Computed values

When UPdSb2 in P4/nmm is calculated with MS0 (remark: not the ground state), the average DOS within approximately ±0.2 eV of the Fermi level is 0.843 states/eV per atom, the DOS spin polarization near E_F is 40.01 % and the max. atomic spin moment m_s is 2.054 μ_B.

When D022 NbPd3 (pressure: 4 GPa) is calculated with DFT (r2SCAN), the a is 3.882 Å, the c-axis lattice parameter is 7.981 Å, the volumetric mass density is 11.38 g/cc, the average nearest-neighbor distance ⟨d_NN⟩ is 2.745 Å, the shortest center-to-vertex distance in the Pd coordination polyhedron is 2.745 Å and the longest Pd–X distance (X = first-shell neighbor) is 2.784 Å. In the lab, NbPd3 (I4/mmm) at ambient pressure shows a = 3.87, c = 7.96 Å (diffraction).

We ran vdW-DF-cx on Ag3SF2 in Immm and found that its cell volume per atom is 15.8 Å³/atom.

When Cd6HgSe7 in R3m is calculated with AM05, the computed bandgap energy is 0.31 eV.

When ZnAlPSe in R3m is calculated with MACE-MPA-0 (machine-learned potential), the cell volume per atom is 22.0 Å³/atom.

We ran LAK on Rb2In2As2O in C2/m and found that its heat of formation is -0.96 eV atom⁻¹.

When SeOCl2 in P21/m (at 0.5 GPa) is calculated with r2SCAN+D3(BJ), the computed bandgap energy is 3.08 eV.

We ran DFT (r2SCAN) on Pd2Si in P63/mmc (pressure: 10 GPa) and found that its a is 4.132 Å, its c-axis lattice parameter is 5.465 Å, its volumetric mass density is 9.905 g/cc, its average nearest-neighbor distance ⟨d_NN⟩ is 2.501 Å, its shortest center-to-vertex distance in the Pd coordination polyhedron is 2.385 Å and its longest Pd–X distance (X = first-shell neighbor) is 2.749 Å. Experiment gives Pd2Si (P-62m) at ambient pressure a density of 9.6 g/cm³.

We ran hybrid DFT (HSE06) on ZrCoSi in Pnma (+1.2% biaxial strain in the (010) plane) and found that its average DOS within approximately ±0.4 eV of the Fermi level is 0.464 states/eV per atom, its strain energy per atom is 4.281 meV per atom and its average in-plane normal stress (+ tensile, − compressive) is 3.832 GPa.

When BaBiCuTe3 in Cmcm is calculated with B1WC, the computed direct band gap is 1.711 eV.

When V11Fe in Immm is calculated with AM05, the average DOS within approximately ±0.4 eV of the Fermi level is 1.367 states/eV per atom.

When MgCd2Zn3S6 in P3m1 ((11-20) biaxial strain, ε = +2%) is calculated with evGW@r2SCAN, the computed direct band gap is 2.850 eV.

When Co5WSi4 in P4/mmm is calculated with TM, the net magnetization is 0.39 μ_B/atom.

When K2SI3Br3 in Fmm2 is calculated with DFT-PBEsol, the median optical transition energy is 2.546 eV.

We ran hybrid DFT (HSE06) on Ge6SnSi3C6 in Pm ((001) biaxial strain, ε = +1%) and found that its computed direct band gap is 0.854 eV, its strain energy per atom is 3.157 meV per atom and its average in-plane normal stress (+ tensile, − compressive) is 3.655 GPa.

When H8Mn3P2O12 in P21/c is calculated with DFT-PBEsol (remark: not the ground state), the cell volume per atom is 9.2 Å³/atom.